Computed values

| Formula | Symmetry | Case | measured | Theory | Remark | Volume [Å³ per atom] |
|---|---|---|---|---|---|---|
| CdHgSeTe | R3m | - | - | PBEsol | - | 31.4 |
| Sc2GaAlN4 | I-4 | +2.4% biaxial strain in the (001) plane | - | r2SCAN | - | 12.7 |
| cobalt hafnium titanium silicide (Co4HfTiSi4) | Cmmm | - | - | r²SCAN+rVV10 | - | 12.7 |
| calcium bismuth bromide (Ca2BiBr) | R-3m | +1% [0001] uniaxial strain | - | r2SCAN | - | 33.2 |
| zirconium platinum sulfide (Zr2PtS6) | P-3m1 | +1% [1-100] uniaxial strain | - | HSE06+D3 | - | 21.7 |
| LiBaInSb2 | I-4m2 | - | - | MACE-MPA-0 (machine-learned potential) | - | 31.0 |
| intermetallic Mn3Al | Fm-3m | - | - | OFR2 | not the ground state; doubtful | 11.5 |
| Cu2ZnSnSeTe3 | Cm | - | - | PBEsol | - | 26.6 |
| intermetallic Ta2Ni3Rh | R-3m | - | - | LDA | - | 12.9 |
| Ta2SbAsO10 | P-4 | - | - | SevenNet-0 (machine-learned potential) | - | 13.4 |
| intermetallic Sc3Zn2Ga | P-3m1 | - | - | PET-OMat-S (machine-learned potential) | - | 18.9 |
| barium nickel ruthenium germanide (BaNiRuGe2) | F222 | - | - | HSEsol | - | 19.9 |
| KBrF2 | C2/m | - | - | PBEsol | - | 23.9 |
| Sc3LiIn3Si2 | P-62m | - | - | PBEsol | - | 18.8 |
| La2S3 | C2/m | - | La2S3 (Pnma): volume = 25.78 Å³/atom (diffraction) | r2SCAN | - | 31.6 |
| rubidium scandium indium iodide (RbScIn2I6) | R3 | - | - | r2SCAN | - | 46.2 |